First-principles data

At the PET-MAD-S 1.6 (machine-learned potential) level, monoclinic As8B5In3 (No. 6) (remark: without LO-TO splitting) shows a top zone-centre optical mode of 799 cm-1.
According to PBEsol, trigonal ordered ZnS0.5Se0.5 (No. 156) (under biaxial strain of +4.5% in the (0001) plane) (remark: without LO-TO splitting) has a top zone-centre optical mode of 319 cm-1.
According to PET-OMat-S (machine-learned potential), L12 Ni3Ti (remark: without LO-TO splitting) has a top zone-centre optical mode of 271 cm-1.
According to PBE+D3(BJ)-ATM, zinc-blende GaN (under biaxial strain of +2.4% in the (001) plane) (remark: without LO-TO splitting) has a top zone-centre optical mode of 516 cm-1. In experiments on unstrained GaN (F-43m), the highest zone-centre phonon is 552 cm⁻¹.
At the SevenNet-l3i5 (machine-learned potential) level, WGe2 (I4/mmm) (remark: without LO-TO splitting) shows a top zone-centre optical mode of 262 cm-1.
At the MACE-MPA-0 (machine-learned potential) level, orthorhombic GeMgO2 (No. 38) (remark: without LO-TO splitting) shows a top zone-centre optical mode of 519 cm-1.
According to SevenNet-l3i5 (machine-learned potential), Fe3Si (Fm-3m) (remark: without LO-TO splitting) has a top zone-centre optical mode of 322 cm-1.
At the MACE-MPA-0 (machine-learned potential) level, tetragonal lead zirconium titanium oxide Pb3ZrTi2O9 (No. 99) (remark: without LO-TO splitting) shows a top zone-centre optical mode of 884 cm-1.
At the PBEsol level, D022 Al3Ta (under uniaxial strain of -2% in the [110] direction) (remark: without LO-TO splitting) shows a top zone-centre optical mode of 393 cm-1.
At the PET-OMAD-S+D3(BJ) (machine-learned potential) level, orthorhombic ordered ZnSe0.25Te0.75 (No. 25) (remark: without LO-TO splitting) shows a top zone-centre optical mode of 220 cm-1.
At the PBE level, half-Heusler HfPtGe (F-43m) (remark: without LO-TO splitting) shows a top zone-centre optical mode of 176 cm-1.
At the PET-OMat-S (machine-learned potential) level, monoclinic CdPbSSe (No. 8) (remark: without LO-TO splitting) shows a top zone-centre optical mode of 280 cm-1.
At the PET-OMAD-S (machine-learned potential) level, monoclinic platinum zinc silicide Pt4Zn3Si3 (No. 10) (remark: without LO-TO splitting) shows a top zone-centre optical mode of 387 cm-1.
According to PBEsol, a sheet of ZrSSe (remark: without LO-TO splitting) has a top zone-centre optical mode of 320 cm-1.
At the PET-MAD-S 1.6 (machine-learned potential) level, trigonal As2GaIn2N (No. 156) (remark: without LO-TO splitting) shows a top zone-centre optical mode of 596 cm-1.
According to PBE, Sr2CaMoO6 (Fm-3m) (at 4.5 GPa) (remark: without LO-TO splitting) has a top zone-centre optical mode of 850 cm-1.
According to PBE, WC-type NNb (No. 187) (under biaxial strain of +0.5% in the (0001) plane) (remark: without LO-TO splitting) has a top zone-centre optical mode of 515 cm-1.
At the PW91 level, wurtzite SiGe (P63mc) (remark: without LO-TO splitting) shows a top zone-centre optical mode of 396 cm-1. In experiments on Si0.5Ge0.5 (diamond-type random alloy, Fd-3m), the highest zone-centre phonon is 490 cm⁻¹ (film, 300 K, Raman scattering).
According to PET-MAD-S 1.6 (machine-learned potential), tetragonal ordered Sn0.5Ge0.5N (No. 122) (remark: without LO-TO splitting) has a top zone-centre optical mode of 803 cm-1.
According to PET-MAD-S 1.6 (machine-learned potential), trigonal intermetallic LiCu3In2 (No. 164) (remark: without LO-TO splitting) has a top zone-centre optical mode of 314 cm-1.
At the PET-OMat-S (machine-learned potential) level, cubic O6PbSrTiZr (No. 216) (remark: without LO-TO splitting) shows a top zone-centre optical mode of 805 cm-1.
According to MACE-MPA-0 (machine-learned potential), Li2TaSbO6 (R3) (remark: without LO-TO splitting) has a top zone-centre optical mode of 805 cm-1.
At the PBEsol+D3 level, tetragonal ordered CdS0.5Se0.5 (No. 115) (+2% strain along the [100] axis, no transverse cell relaxation) (remark: without LO-TO splitting) shows a top zone-centre optical mode of 260 cm-1.
At the PBEsol level, a 2D sheet of BNO2 (uniaxial strain εyy = -0.5%, y in-plane and ⊥ shortest lattice vector) (remark: without LO-TO splitting) shows a top zone-centre optical mode of 1323 cm-1.
At the PET-OMat-S (machine-learned potential) level, rock-salt CTi (No. 225) (at 9 GPa) (remark: without LO-TO splitting) shows a top zone-centre optical mode of 503 cm-1.
At the PBEsol level, Sr2TiSnO6 (I4/m) (+1.6% uniaxial strain along [100]) (remark: without LO-TO splitting) shows a top zone-centre optical mode of 780 cm-1.
At the PBEsol level, trigonal aluminum copper indium oxide AlCu2InO4 (No. 164) (under biaxial strain of -2.4% in the (0001) plane) (remark: without LO-TO splitting) shows a top zone-centre optical mode of 759 cm-1.
According to MACE-MPA-0 (machine-learned potential), orthorhombic lutetium scandium zirconium oxide LuScZr2O7 (No. 74) (remark: without LO-TO splitting) has a top zone-centre optical mode of 769 cm-1.
At the r2SCAN level, rock-salt PbSe (remark: without LO-TO splitting) shows a top zone-centre optical mode of 32 cm-1. When it is measured, the zone-centre TO phonon is 44 cm⁻¹ (300 K).
According to PBEsol, Mg2Cd2SeTe3 (Fmm2) (+1.6% biaxial strain in the (001) plane) (remark: without LO-TO splitting) has a top zone-centre optical mode of 266 cm-1.
At the SevenNet-0 (machine-learned potential) level, triclinic As12CuIr2LaMn (No. 2) (remark: without LO-TO splitting) shows a top zone-centre optical mode of 242 cm-1.
At the MACE-MPA-0 (machine-learned potential) level, orthorhombic zirconium titanium niobium silicide ZrTi2NbSi8 (No. 25) (remark: without LO-TO splitting) shows a top zone-centre optical mode of 406 cm-1.